Benchmark for C2H4CuN8O2 (P-1)

Volume: measured: 9.86 Å³/atom (173 K, diffraction) | calculated: r2SCAN+rVV10 9.41 Å³/atom